According to vdW-DF-cx, GaAl3O6 (R3) has a volume of 9.0 Å3/atom.
According to DFT-LDA, a Ge_Sc⁰ center in Sc₂Ge₂Te₅ (P3̄m1) (36-atom supercell, elemental reference states) (remark: doubtful: it includes the strain energy of another functional's geometry) has a formation energy E_f of 3.01 eV.
According to DFT-LDA, a neutral N vacancy (site 2 of 2) in Ge4N4OS (Cm) (30-atom cell) has a M_tot per cell of 1 μB and a largest atomic spin magnetic moment of 0.109 μB.
At the MACE-MPA-0 (machine-learned potential) level, Cu3In2AlO6 (C2/m) shows a softest optical mode frequency at q = 0 (negative if unstable) of 76.09 1/cm.
At the DFT (PBEsol) level, Sn₂CdO₃(100) (C2/m) (13.7 Å thick layer) shows a calculated smallest valence-to-conduction band gap at the same k-point of 1.245 eV.
At the r2SCAN meta-GGA level, AuPt(101̄0) (R3̄m) (6.5 Å thick layer) shows a mean density of states in a window of roughly ±0.2 eV centred on E_F of 0.805 states/eV per atom.
At the DFT (PBEsol) level, Ge2SnSiO8 (P1) shows an effective mass of electrons of 0.58 m₀.
According to PBE0@PBE, Ga₃In₂P₅(100) (Imm2) (6.0 Å thick layer) has a VBM depth below vacuum of 6.11 eV.
At the WC level, zirconium titanate (C2/m) shows a calculated smallest valence-to-conduction band gap at the same k-point of 3.411 eV. In the lab, ZrTiO4 (alloy, Pbcn) shows a band gap of 3.65 eV (diffuse reflectance at room temperature).
According to RPBE, wurtzite gallium monoarsenide(112̄0) (10.1 Å thick layer) has a VBM depth below vacuum of 5.03 eV. In the lab, GaAs (F-43m) shows an ionisation energy of 5.47 eV (vacuum-cleaved surface).
At the DFT (PBEsol) level, CoNiCu (Imm2) shows a volume of 10.8 Å3/atom.
At the DFT (PBEsol) level, praseodymium(0001) (P6₃/mmc) (5.6 Å thick layer) shows an average nearest-neighbor distance ⟨d_NN⟩ of 3.106 Å, a film thickness measured between the outermost atomic centers of 2.652 Å and a minimum nearest-neighbour distance of 3.106 Å.
At the r2SCAN+SOC level, a V_Mo⁰ center in MoWO₂S₂ (P6̄m2) (24-atom supercell, elemental reference states) (remark: doubtful: it includes the strain energy of another functional's geometry) shows a formation energy E_f of 4.22 eV.
According to PET-OMat-S+D3(BJ) (machine-learned potential), Zn₂MgSi₃N₆ (Cm) has an E_form of -0.77 eV atom⁻¹.
According to DFT (PBEsol), Cd₂AsBr(112̄0) (P3m1) (6.7 Å thick layer) has a calculated smallest valence-to-conduction band gap at the same k-point of 1.096 eV.
According to PET-OMAD-S (machine-learned potential), NbTaC₂(112̄0) (R3̄m) (6.3 Å thick layer) has a surface formation energy of 3.36 J m-2.
According to DFT (PBEsol), Al₄Ni₃(001) (C2/m) (18.6 Å thick layer) has a mean density of states in a window of roughly ±0.2 eV centred on E_F of 0.395 states/eV per atom.
At the PET-OMAD-S (machine-learned potential) level, K₃Cs (Fm3̄m) shows a mixing energy relative to Cs and K in the Im3̄m structure of 4.154 meV atom⁻¹.
According to DFT (PBEsol), AlInCTe(112̄0) (R3m) (3.9 Å thick layer) has an average nearest-neighbor distance ⟨d_NN⟩ of 2.123 Å, a film thickness measured between the outermost atomic centers of 2.536 Å and a minimum nearest-neighbour distance of 1.894 Å.
At the PBE+D3 level, a sheet of Mg2ClBr3 (P2/m) (2 layers) shows a VBM depth below vacuum of 7.31 eV.
At the DFT (PBE) level, the (11-20) surface of GaInAsBi (R3m) (4.5 Å film) shows an electron affinity of 3.69 eV.
According to DFT-LDA, a Ge_Sn⁰ center (site 1 of 3) in Sn₃Ge₇ (Cm) (30-atom supercell, Sn-rich conditions) (remark: doubtful: it includes the strain energy of another functional's geometry) has a formation energy E_f of -0.34 eV.
According to r2SCAN+D3(BJ)-ATM, the (110) surface of chalcopyrite CdGeAs2 (I-42d) (16.8 Å film) has an electron affinity of 4.38 eV.
At the HSE06 hybrid DFT level, the (101̄0) facet of rubidium hexafluorostannate(IV) (P3̄m1) (10.7 Å thick layer) shows a calculated band gap of 7.57 eV.